Calculated properties

Compound & Symmetry & System & Theory & Remark & Result & measured \\
\hline
Sc$_{2}$AlGaO$_{6}$ & R3 & Ti on the Sc site (site 2 of 2), substituted fraction x = 1/8 & GGA-PBEsol & - & theoretical largest spacing between adjacent energy levels near the Fermi level 3.846 eV; theoretical E$_{gap}$ (HOMO-LUMO) 0.000 eV & - \\
Na$_{2}$Li$_{2}$Ba$_{3}$SrH$_{12}$ & P$\bar{4}$m2 & Hg on the Li site, substituted fraction x = 1/4 & GGA-PBE & - & theoretical largest spacing between adjacent energy levels near the Fermi level 1.624 eV; theoretical E$_{gap}$ (HOMO-LUMO) 0.000 eV & - \\
W$_{3}$MoS$_{5}$Se$_{3}$ & P3m1 & Sb on the Se site (site 1 of 3), substituted fraction x = 1/9 & PBE+D3(BJ) & doubtful: the moment doesn't fit the electron count, so bands are partly filled on this k-mesh & theoretical largest spacing between adjacent energy levels near the Fermi level 0.525 eV; theoretical E$_{gap}$ (HOMO-LUMO) 0.000 eV & - \\
inverse spinel Zn2SnO4 & Imma & Si substituting for Sn, 1 in 4 & mBJ & - & theoretical largest spacing between adjacent energy levels near the Fermi level 2.724 eV; theoretical E$_{gap}$ (HOMO-LUMO) 2.724 eV & - \\
Al$_{2}$SeS & R3m & - & HSE & - & theoretical largest spacing between adjacent energy levels near the Fermi level 1.975 eV; theoretical E$_{gap}$ (HOMO-LUMO) 1.975 eV & - \\
Li$_{3}$SbTe$_{4}$ & P$\bar{4}$3m & neutral Li-site vacancy, cell size N$_{atoms}$ = 32 & GGA-PBE & - & theoretical largest spacing between adjacent energy levels near the Fermi level 0.627 eV; theoretical E$_{gap}$ (HOMO-LUMO) 0.000 eV & - \\
K$_{2}$Sb$_{2}$ZrS$_{6}$ & P$\bar{3}$ & neutral interstitial Sb, cell size N$_{atoms}$ = 33 & GGA-PBEsol & - & theoretical largest spacing between adjacent energy levels near the Fermi level 0.409 eV; theoretical E$_{gap}$ (HOMO-LUMO) 0.000 eV & - \\
TiSiO4 & P321 & N substituting for O (next to 1 Si and 1 Ti), 12.5% N & PBE0 & - & theoretical largest spacing between adjacent energy levels near the Fermi level 3.396 eV; theoretical E$_{gap}$ (HOMO-LUMO) 0.000 eV; total spin moment m$_{s}$ of the cell 1 μ_B; max. atomic spin moment m$_{s}$ 0.622 μ_B & - \\
Zn$_{2}$GeSiN$_{4}$ & Pc & - & GGA-PBE & - & theoretical largest spacing between adjacent energy levels near the Fermi level 2.517 eV; theoretical E$_{gap}$ (HOMO-LUMO) 2.517 eV & - \\
NaCuSe & P4/nmm & - & HSE & - & theoretical largest spacing between adjacent energy levels near the Fermi level 1.271 eV; theoretical E$_{gap}$ (HOMO-LUMO) 1.271 eV & - \\
orthorhombic silver indium sulfide & - & - & PBE+D3(BJ) & - & theoretical largest spacing between adjacent energy levels near the Fermi level 0.569 eV; theoretical E$_{gap}$ (HOMO-LUMO) 0.569 eV & band gap = 1.98 eV (300 K, polarized electroreflectance) \\
chalcopyrite MgSnAs$_{2}$ & - & - & PBE0 & - & theoretical largest spacing between adjacent energy levels near the Fermi level 2.014 eV; theoretical E$_{gap}$ (HOMO-LUMO) 2.014 eV & - \\
CdInAlO$_{4}$ & Cm & neutral antisite Al on the In sublattice, -1.6% biaxial strain in the (11$\bar{2}$0) plane of the ordered structure, 28-atom supercell & GGA-PBEsol & - & theoretical largest spacing between adjacent energy levels near the Fermi level 0.974 eV; theoretical E$_{gap}$ (HOMO-LUMO) 0.974 eV & - \\
lead scandium tantalate & Amm2 & neutral antisite Ta on the Pb sublattice, cell size N$_{atoms}$ = 30 & BLYP & - & theoretical largest spacing between adjacent energy levels near the Fermi level 1.435 eV; theoretical E$_{gap}$ (HOMO-LUMO) 0.000 eV & - \\
Hf$_{2}$ZrSe$_{6}$ & P$\bar{3}$m1 & - & r²SCAN & - & theoretical largest spacing between adjacent energy levels near the Fermi level 0.441 eV; theoretical E$_{gap}$ (HOMO-LUMO) 0.441 eV & - \\
WMo$_{3}$S$_{8}$ & Pmm2 & - & PBE0 & - & theoretical largest spacing between adjacent energy levels near the Fermi level 2.090 eV; theoretical E$_{gap}$ (HOMO-LUMO) 2.090 eV & - \\
zirconia & Ccce & biaxially strained by +1.5% in the (110) plane & WC & - & theoretical largest spacing between adjacent energy levels near the Fermi level 3.901 eV; theoretical E$_{gap}$ (HOMO-LUMO) 3.901 eV & ZrO2 (phase not stated): band gap = 5.8 eV (gate oxide) \\
KO$_{3}$Br & R3m & Na on the K site, substituted fraction x = 1/7 & GGA-PBEsol & - & theoretical largest spacing between adjacent energy levels near the Fermi level 3.484 eV; theoretical E$_{gap}$ (HOMO-LUMO) 3.484 eV & - \\
SiGeO$_{4}$ & Cmmm & biaxially strained by -2.25% in the (001) plane (tetragonal {001}) & HSE06@PBE & - & theoretical largest spacing between adjacent energy levels near the Fermi level 5.413 eV; theoretical E$_{gap}$ (HOMO-LUMO) 5.413 eV & - \\
beryllium selenide & P6$_{3}$mc & neutral interstitial Be, 36-atom supercell at -3% (0001) epitaxial strain & GGA-PBEsol & - & theoretical largest spacing between adjacent energy levels near the Fermi level 1.495 eV; theoretical E$_{gap}$ (HOMO-LUMO) 1.495 eV & undoped BeSe (F-43m): band gap = 4.0 eV \\
InGa$_{3}$Se$_{2}$S$_{2}$ & P3m1 & neutral S-site vacancy (next to 3 Ga), cell size N$_{atoms}$ = 32 & DFT-LDA & - & theoretical largest spacing between adjacent energy levels near the Fermi level 0.441 eV; theoretical E$_{gap}$ (HOMO-LUMO) 0.321 eV & - \\
K$_{3}$TaNb$_{2}$O$_{9}$ & P4mm & - & AM05 & - & theoretical largest spacing between adjacent energy levels near the Fermi level 1.459 eV; theoretical E$_{gap}$ (HOMO-LUMO) 1.459 eV & - \\
AlBN2 & P3m1 & neutral B-on-Al antisite, 36-atom cell & HSE06@PBE & - & theoretical largest spacing between adjacent energy levels near the Fermi level 5.605 eV; theoretical E$_{gap}$ (HOMO-LUMO) 5.605 eV & - \\
Al2Se3 & R3 & neutral Al interstitial, 40-atom cell & r²SCAN & doubtful & theoretical largest spacing between adjacent energy levels near the Fermi level 0.714 eV & undoped Al2Se3 (wurtzite, P63mc): band gap = 3.1 eV (298 K) \\
aluminum nitride & Fm$\bar{3}$m & C on the N site, 3.7% C-doped & HSE & - & theoretical largest spacing between adjacent energy levels near the Fermi level 5.079 eV; theoretical E$_{gap}$ (HOMO-LUMO) 0.000 eV; total spin moment m$_{s}$ of the cell 1 μ_B; max. atomic spin moment m$_{s}$ 0.243 μ_B & undoped AlN (P63mc): band gap = 6.23 eV (300 K) \\
Ge$_{4}$SSe$_{3}$ & Pm & Al on the Ge site (site 4 of 4), 6.25% Al-doped & DFT-LDA & doubtful & theoretical largest spacing between adjacent energy levels near the Fermi level 0.233 eV & GeS0.25Se0.75 (alloy, Pnma): band gap = 1.27 eV (nanostructure, diffuse reflectance) \\
MgCdSe$_{2}$ & I$\bar{4}$2d & - & PBE0 & - & theoretical largest spacing between adjacent energy levels near the Fermi level 3.304 eV; theoretical E$_{gap}$ (HOMO-LUMO) 3.304 eV & - \\
Ba$_{2}$ZnSb$_{2}$ & C2/c & - & HSE06@PBE & - & theoretical largest spacing between adjacent energy levels near the Fermi level 0.722 eV; theoretical E$_{gap}$ (HOMO-LUMO) 0.722 eV & - \\
Bi$_{3}$SbSeSTe$_{4}$ & - & neutral antisite Sb on the Bi sublattice (next to 1 Se and 5 Te) in a sheet, cell size N$_{atoms}$ = 20 & HSE & - & theoretical largest spacing between adjacent energy levels near the Fermi level 1.231 eV; theoretical E$_{gap}$ (HOMO-LUMO) 1.231 eV & - \\
erniggliite (Tl$_{2}$As$_{2}$SnS$_{6}$) & - & neutral antisite S on the Tl sublattice, cell size N$_{atoms}$ = 33 & HSE06@PBE & doubtful & theoretical largest spacing between adjacent energy levels near the Fermi level 0.970 eV & undoped Tl2As2SnS6 (P-3): band gap = 1.68 eV (powder, diffuse reflectance) \\
tetragonal hafnium oxide & - & biaxially strained by -3% in the (001) plane & PW91 & - & theoretical largest spacing between adjacent energy levels near the Fermi level 4.700 eV; theoretical E$_{gap}$ (HOMO-LUMO) 4.700 eV & unstrained HfO2 (amorphous): band gap = 5.7 eV (electron energy loss spectroscopy) \\
Cs$_{4}$PdPtC$_{4}$ & P$\bar{3}$m1 & Cu on the Pd site, substituted fraction x = 1/4 & HSE & - & theoretical largest spacing between adjacent energy levels near the Fermi level 1.547 eV; theoretical E$_{gap}$ (HOMO-LUMO) 0.000 eV; max. atomic spin moment m$_{s}$ 0.031 μ_B & - \\